Simulation summary

According to r²SCAN, GaAlO3 (R-3) has a magnetic moment per atom of 0.00 μB per atom.

At the r²SCAN level, Mg3MoN4 (C2) shows a formation energy of -0.89 eV per atom.

According to r²SCAN, Mg3Au2Al5 (I4/mmm) has a calculated density of 5.25 g/cm³, an energy relative to the most stable decomposition products of 117 meV per atom, an E_coh of 3.20 eV per atom and a D(E_F) of 0.36 per eV per atom.

According to r²SCAN, Mn2Ni3Si3 (Pm) has a maximum magnetic moment on an individual atom of 3.23 μ_B, a J_s of 0.00 T, a magnitude of the spin polarisation of the Fermi-level density of states of 0.00 % and an energy of the lowest non-ferromagnetic order relative to the ferromagnetic state of -8 meV per magnetic atom.

According to r²SCAN+U+rVV10, Bi2Ni2O5 (I4/mmm) has a mean atomic volume of 13.7 Å³/atom.

According to r²SCAN+U, CuCo3O4 (R-3m) has a bulk elastic modulus of 151 GPa.

At the r²SCAN+U level, LaCoO3 (R-3c) shows an altermagnetic (AM) stabilisation energy ΔE = min(E_non-AM) − min(E_AM) of -47.7 meV per magnetic atom.

According to r²SCAN, the (105) surface of ThCr2Si2-type BaPd2As2 has a surface energy per unit area of 0.62 J m-2.

At the r²SCAN+rVV10 level, Si2Se3 (P6_122) shows a formation energy of -0.43 eV per atom.

According to r²SCAN, Ti2MnN (P6_3/mmc) has a magnetic moment per atom of 0.00 μB per atom.

As measured, Zn2TiO4 (P4322) has a volume of 10.81 Å³/atom (diffraction). As measured, Zn2TiO4 (alloy, Fd-3m) has a formation enthalpy of -1652 kJ/mol (298.15 K, critical compilation of thermochemical measurements). At the the learned potential PET-MAD, at its own relaxed structure and not DFT's level, Zn2TiO4 (zinc orthotitanate) (Pbcn) shows a V_0 (MLIP-relaxed structure) of 10.97 Å³/atom, a formation energy ΔE_f with structures relaxed and evaluated by a machine-learned interatomic potential of -2.314 eV per atom and a MLIP energy above competing phases (MLIP-relaxed structures) of 78 meV per atom.

According to r²SCAN+rVV10, ErYO2(SeO4) (I41cd) has a formation energy of -2.65 eV per atom.

At the r²SCAN level, NbMn2Ga5 (P4/mmm) shows a modulus of rigidity of 81 GPa and a modulus of elasticity of 199 GPa.

At the r²SCAN level, FePd2Au (I4/mmm) shows a bulk elastic modulus of 178 GPa.

At the r²SCAN level, the (01-13) surface of Ti2MoFe6 (P-3m1) shows a surface energy per unit area of 2.42 J m-2.

As measured, CuGeO3 (Pmma) has a volume of 11.98 Å³/atom (diffraction). According to r²SCAN+U, CuGeO3 (copper germanate) (Pnma) has a mean atomic volume of 10.7 Å³/atom.

According to r²SCAN+U, AcVO3 (Imma) has a mean atomic volume of 12.6 Å³/atom.

According to GW (G0W0 from HSE06), CaLaMgTaO6 (P2_1) (start: HSE06) has a theoretical band-gap energy of 7.08 eV.

At the r²SCAN level, LaGaO2 (P4/nmm) shows a mean atomic volume of 17.2 Å³/atom.

According to r²SCAN+rVV10, PtIn2Te5 (P6_3mc) has a theoretical band-gap energy of 0.00 eV.

At the r²SCAN level, CoPdGe (P4/nmm) shows a magnetic moment per atom of 0.00 μB per atom.

At the r²SCAN level, Cr4TcMn5H10 (P4/mmm) shows a calculated density of 6.76 g/cm³, an E_coh of 2.99 eV per atom and a D(E_F) of 0.312 per eV per atom.

At the r²SCAN level, MnCo3Al3 (R-3m) shows a mean atomic volume of 12.9 Å³/atom.

At the r²SCAN+U level, SrBiMnFeO6 (R3) shows a modulus of rigidity of 83 GPa and a modulus of elasticity of 212 GPa.